First-principles data

We ran r2SCAN+rVV10 on tetragonal Mg3Hg2Se5 (magnesium mercury selenide) (I-4m2) and found that its formation energy is -0.95 eV/atom.
When tetragonal Dy5Ru2Bi intermetallic (I4/mcm) is calculated with DFT (r2SCAN), the modulus of rigidity is 23 GPa and the Young's modulus (Y) is 61 GPa.
We ran an optimally tuned hybrid (PBE-based, with a spin-orbit correction) on tetragonal AgHg2AlSe4 (silver mercury aluminum selenide) (I-42m) and found that its calculated difference between the minimum direct gap and the fundamental gap with the optimally tuned hybrid functional is 0.00 eV.
As measured, CaNi4B (P6/mmm) has a volume of 12.68 Å³/atom (diffraction). When CaNi4B (P6/mmm) is calculated with DFT (r2SCAN), the mean atomic volume is 12.2 Å³/atom.